monoclinic AgZnGaTe3 in Cm
functional: r²SCAN+rVV10
formation energy: -0.36 eV/atom

monoclinic TiNb2C2(10-1) in C2/m
functional: r2SCAN
surface energy: 2.14 J/m2

Mg3HgS4 in P-43m
functional: derived from G0W0@HSE06
widening of HSE06's gap by G0W0: 0.85 eV

Au2MnAl in Fm-3m
functional: r2SCAN
largest atomic moment: 4.10 μB
magnetisation: 0.75 T
size of the spin polarisation at Fermi level: 31 %
lead of parallel spins over the best other order: 5 meV per magnetic atom
measured: saturation magnetisation 0.406 T (low temperature, T to 0 K)

Th3Sn2N2 in C2/m
functional: r²SCAN+rVV10
net magnetic moment: 0.00 μB/atom

Ba2CoReO6 in Fm-3m
functional: r²SCAN+U
bulk modulus: 141 GPa

Cd2Sn2As3N in C2, (001) surface
functional: r2SCAN
surface energy: 0.62 J/m2

orthorhombic perovskite SrHfO3 in Pnma
functional: HSE06
calculated band gap: 5.86 eV
measured: SrHfO3 (Pnma): band gap 6.1 eV (film, spectroscopic ellipsometry)

tetragonal MnCo2Ga3 in P4/mmm
functional: r²SCAN+DMFT at 600 K with a fixed double counting
magnetic ions' share of the states at the poorer edge of the gap by DMFT, taken as 0 if there is no gap or a wide band sets it: 0.00 %

orthorhombic ScPdGa(201) in Pnma
functional: r2SCAN
surface energy: 1.42 J/m2

rhombohedral BiFeO3 in R3c
functional: r2SCAN
net magnetic moment: 0.00 μB/atom
measured: BiFeO3 (perovskite): saturation moment per atom 0.01 μB (in a saturating field, 5 K, weak ferromagnetism of canted antiferromagnet, epitaxial film, SQUID magnetometry)

rhombohedral Ag3BiTe3 in R-3
functional: r²SCAN+rVV10
formation energy: -0.11 eV/atom

rhombohedral La2MgNiO6 in R-3
functional: HSE06
calculated band gap: 2.77 eV

tetragonal PdO in P42/mmc
functional: r2SCAN
formation energy: -0.59 eV/atom
measured: formation enthalpy -115.5 kJ/mol (tetragonal, 298 K)

orthorhombic CaSc2O4 in Pnma
functional: HSE06
calculated least direct gap: 5.22 eV

Ti2Ni3Si in P63/mmc
functional: r2SCAN
density: 6.71 g/cm³
energy above competing phases: 19 meV/atom
cohesive energy: 5.30 eV/atom
states at Fermi level: 0.86 per eV per atom

Cs2MnS2 in Ibam
functional: r2SCAN
largest atomic moment: 4.11 μB
magnetisation: 0.00 T
lead of parallel spins over the best other order: -149 meV per magnetic atom

orthorhombic VSn2 in Fddd
functional: PBEsol+DMFT at 600 K with a fixed double counting, paramagnetic
paramagnet's gap by DMFT: 0.0 eV
mass enhancement by DMFT: 1.47
electronic heat capacity coefficient γ by DMFT, per formula unit: 9.2 mJ/(mol K²)
largest instantaneous local moment along one axis by DMFT: 2.00 μB
paramagnet's largest lasting local moment along one axis by DMFT: 0.52 μB

orthorhombic WOsBe in Ima2
functional: r2SCAN
net magnetic moment: 0.00 μB/atom

trigonal Ca2VO3 in P-3m1, gap: HSE06, wavelength: 589, thickness: 500
functional: r²SCAN+U with independent particles and HSE06's gap, at long wavelengths
long-wave refractive index by independent particles: 2.03
long-wave birefringence by independent particles: 0.062

tetragonal SrCu2Sn2 in I4/mmm
functional: r2SCAN
net magnetic moment: 0.00 μB/atom

orthorhombic Ta2BC in Cmcm
functional: r²SCAN+DMFT at 600 K with a fixed double counting
magnetic ions' share of the states at the poorer edge of the gap by DMFT, taken as 0 if there is no gap or a wide band sets it: 0.00 %

μ-phase Ta7Fe6
functional: r2SCAN
net magnetic moment: 0.00 μB/atom

monoclinic CaCoSi2(001) in P21/m, spin polarization neglected
functional: r2SCAN
work function: 3.27 eV

Na6TeO6 in R-3
functional: r2SCAN
net magnetic moment: 0.00 μB/atom

orthorhombic perovskite CaCrO3
functional: HSE06
volume: 10.4 Å³/atom

α-HIO3
functional: r2SCAN
density: 4.63 g/cm³
energy above competing phases: 0 meV/atom
cohesive energy: 2.89 eV/atom
measured: density 4.63 g/cm³ (α)

spinel ZnIn2O4 in Fd-3m
functional: HSE06
calculated least direct gap: 2.97 eV
calculated band gap with spin-orbit coupling: 2.95 eV

rhombohedral Mg2MnFe3 in R-3m
functional: r2SCAN
shear modulus: 51 GPa
Young's modulus: 124 GPa

rhombohedral LuZnFeO4 in R3m
functional: HSE06
volume: 12.2 Å³/atom

boehmite (AlO(OH)) in Cmc21, (010)-oriented surface
functional: r²SCAN+rVV10
ionization energy: 5.97 eV

FeCo4 in I4/m
functional: r2SCAN
bulk modulus: 202 GPa